Simulation summary

HfSnTeSSe2 (P1, triclinic) by r²SCAN -> mean atomic volume 34 A^3/atom
chalcopyrite CuGaSe2 by MACE-MPA-0 (machine-learned potential) -> mean atomic volume 23 A^3/atom [experimental value: volume = 21.76 Å³/atom (293 K, diffraction)]
Na2TaNbO6 (R-3, rhombohedral) by PBEsol -> mean atomic volume 12 A^3/atom
Cs4IBr3 (Im-3m, cubic) by AM05 -> mean atomic volume 42 A^3/atom